Ti2AgYO6 (Pmn2_1); SevenNet-0 (machine-learned potential); bulk modulus 140 GPa
ReSSe (R3m); rVV10; density of states within about 0.2 eV of the Fermi level 0.926 states/eV per atom; mean Fermi velocity 2.584 10⁵ m/s; shear modulus (Hill average) 17.80 GPa; Young's modulus (Hill average) 47.23 GPa; elastic constant C11 96.26 GPa; elastic constant C12 13.21 GPa
NbTaAg2O6 (R3), +0.8% biaxial strain in the (11-20) plane; r²SCAN (remark: doubtful); hole mass (harmonic mean over directions) 1.816 m_e
PtSnS4 (C2/m), +1% biaxial strain in the (100) plane; PBE+D3(BJ); longest distance from S to its first shell of neighbours 2.588 Å; strain normal to the (100) plane -1.447 %
CaBeO2 (I-42d); MACE-MPA-0 (machine-learned potential); volume 10 Å³ per atom
SnIn2ZnO6 (P-6m2), at 4.5 GPa; GGA-PBE; volume 13 Å³ per atom
InSc2Y2N5 (I4/mmm); GGA-PBEsol (remark: doubtful: it includes the strain energy of another functional's geometry); energy of formation -1.5 eV per atom
AlTiO3 (R3c); DFT-LDA; energy of formation -3.2 eV per atom
Hf2ZrCa3O9 (P4/mmm); GGA-PBEsol; hole mass (harmonic mean over directions) 1.284 m_e
Hg3Zn5Se8 (Pm), -1% biaxial strain in the (001) plane; Stillinger-Weber (force field); energy relative to the unstrained cell 1.770 meV/atom; mean in-plane stress, positive in tension -1.146 GPa
ordered GaSe0.5S0.5, free-standing 2D crystal; PET-MAD-S 1.6+D3(BJ) (machine-learned potential) (remark: without LO-TO splitting); top optical phonon 346 cm⁻¹
cubic BaTiO3 (Pm-3m), -1.6% biaxial strain in the (001) plane; revPBE; volume 13 Å³ per atom [experimental value: unstrained BaTiO3 (Pm-3m): volume = 12.89 Å³/atom (diffraction)]
AlNiCoCu (F-43m); PET-OMat-S (machine-learned potential) (remark: not the ground state); lowest optical phonon at the zone centre (negative if imaginary) 171.8 cm⁻¹
ZnPt6Li (P4/mmm); GGA-PBE (remark: doubtful: it includes the strain energy of another functional's geometry); energy of formation -0.3 eV per atom
SnGe2Si3N8 (Pm), -2.4% biaxial strain in the (010) plane; HSE06@PBE; calculated smallest direct gap 3.972 eV
ordered Ta0.5Nb0.5C (Pmm2); MACE-MPA-0 (machine-learned potential) (remark: without LO-TO splitting); top optical phonon 505 cm⁻¹